First-principles data

SCAN+rVV10 predicts that trigonal Pb2SSe2Te (space group P3m1, trigonal) has a cell volume per atom of 31 Å³/atom.
PET-OMat-S (machine-learned potential) predicts that wolframite-type indium tantalate (-0.5% isotropic strain within the (001) plane) has a cell volume per atom of 12 Å³/atom. As measured, unstrained InTaO4 (P2/c) has a volume of 11.98 Å³/atom (diffraction).
SevenNet-l3i5 (machine-learned potential) gives tetragonal Rh3HfTi2 (space group P4/mmm, tetragonal) a cell volume per atom of 16 Å³/atom.
r2SCAN-L gives orthorhombic NiTiZrSi3 (space group Amm2, orthorhombic) a cell volume per atom of 15 Å³/atom.
DFT-PBEsol predicts that orthorhombic Mg2Ba2SeS3 (space group Pmm2, orthorhombic) ([001] axis strained uniaxially by +1%) has a cell volume per atom of 26 Å³/atom.
PET-OMat-S (machine-learned potential) predicts that rhombohedral CdB (space group R-3m, rhombohedral) has a cell volume per atom of 14 Å³/atom.
PET-OMAD-S (machine-learned potential) gives orthorhombic NiHfSi (space group Pnma, orthorhombic) a cell volume per atom of 14 Å³/atom.
MACE-MPA-0 (machine-learned potential) predicts that BaSi4O9 (space group C2) has a cell volume per atom of 12 Å³/atom.
DFT-PBEsol predicts that hexagonal Ti3Al (trititanium aluminide) (space group P6_3/mmc, hexagonal) has a cell volume per atom of 16 Å³/atom. Measurements on Ti3Al (P63/mmc) find a volume of 16.72 Å³/atom (300 K, diffraction).
vdW-DF2 predicts that TcPd2PtO6 (space group Cmmm) has a cell volume per atom of 13 Å³/atom.
DFT (r2SCAN) gives Zr2As2O (space group C2/m) a cell volume per atom of 20 Å³/atom.
SevenNet-0 (machine-learned potential) predicts that orthorhombic YInO3 (yttrium indium oxide) (space group Pnma, orthorhombic) has a cell volume per atom of 13 Å³/atom. As measured, YInO3 (P63cm) has a volume of 13.86 Å³/atom (diffraction).